RbH$_{8}$GaN$_{4}$ [P4/n, #85]; DFT-PBE (remark: doubtful); hole effective mass (harmonic mean over directions) 3.089 m_e
CdSe, sheet; DFT (r2SCAN) (remark: without LO-TO splitting); ω$_{max}$(Γ) 214 1/cm
ordered Sn$_{0.5}$Ge$_{0.5}$Se$_{2}$ [Cmmm, #65]; DFT (r2SCAN); DOS near E$_{F}$ (about ±0.2 eV) 0.276 states/eV per atom
ordered Cd$_{0.25}$Zn$_{0.75}$Te [P3m1, #156]; PET-MAD-S 1.6 (machine-learned potential); cell volume per atom 30.1 A^3/atom
tetragonal perovskite barium titanate, +1.2% biaxial strain parallel to (110); DFT-PBE (remark: doubtful); conduction-band effective mass 0.68 m_e; vs experiment: BaTiO3 (P4mm): electron mass 6.5 m_e (n-type)
CdZnGe2O6 [R3]; HSE06@PBE; calculated E$_{g}$ (direct) 3.763 eV
Sc$_{2}$Cr$_{3}$Co$_{9}$As$_{7}$ [P-6, #174]; DFT-PBE; cell volume per atom 13.5 A^3/atom
ordered AlSe$_{0.5}$S$_{0.5}$, free-standing 2D crystal, in-plane strain: +3%, biaxial; DFT-PBEsol (remark: without LO-TO splitting); ω$_{max}$(Γ) 459 1/cm
Sn2Si4C3Ge3 [Cm], -2.4% biaxial strain in the (010) plane; SCAN; DOS near E$_{F}$ (about ±0.4 eV) 0.090 states/eV per atom
Sc$_{3}$Al$_{2}$InN$_{6}$ [P1, #1], P1 site ordering; PET-OMAD-S (machine-learned potential); polycrystalline shear wave velocity 4.819 km/s; elastic-constant Debye temperature T$_{D}$ 725.3 K
YSc2In3N6 [P4mm], P4mm order with 0% unlike pairs; DFT-PBEsol; total energy minus that of the P4mm configuration in which 40% of pairs are unlike -8.962 meV per atom
ZrSi3O8 [Fmm2]; rSCAN; calculated band gap 5.40 eV
Co$_{5}$Ni$_{3}$SiGe$_{3}$ [P3m1, #156], at a pressure of 12 GPa; DFT-PBEsol; volume change -4.805 %
RbNiI$_{3}$ [P6$_{3}$/mmc, #194]; DFT (r2SCAN); largest local magnetic moment (spin contribution) 1.414 μB
LiF2H [R-3m], +1% biaxial strain in the (0001) plane; revPBE+D3(BJ); cell volume per atom 9.0 A^3/atom
NaSbTe$_{2}$ [P3m1, #156]; GW (G0W0@PBE); calculated band gap 0.62 eV; vs experiment: NaSbTe2 (alloy, Fm-3m): band gap 0.47 eV
MnCl2 [C2/m], +4.5% shear strain between [010] and [100]; PBE0; largest local magnetic moment (spin contribution) 4.564 μB
vanadium(II) fluoride [P4$_{2}$/mnm, #136], +0.5% biaxial strain parallel to (001); DFT-PBEsol (remark: without LO-TO splitting); ω$_{max}$(Γ) 464 1/cm
NiCoS2 [P-3m1]; DFT-PBEsol; ΔH$_{f}$ -0.41 eV per atom
LaCuSTe [P21/c], -0.75% biaxial strain in the (010) plane; HSEsol; calculated E$_{g}$ (direct) 1.012 eV
Au$_{2}$CuSn [P3m1, #156]; PET-OMat-S (machine-learned potential); lowest optical phonon frequency at Γ (imaginary shown as negative) 57.30 1/cm
TiAsCl [P3m1, #156], +3% biaxial strain parallel to (0001); DFT (LDA); calculated band gap 0.69 eV
YScAl$_{2}$N$_{4}$ [C2, #5]; DFT-PBEsol; ΔH$_{f}$ -1.48 eV per atom
WGeSiO$_{6}$ [P2, #3], at a pressure of 6 GPa; rev-vdW-DF2; distance from W to its farthest first-shell neighbor 1.832 Å; volume change -15.77 %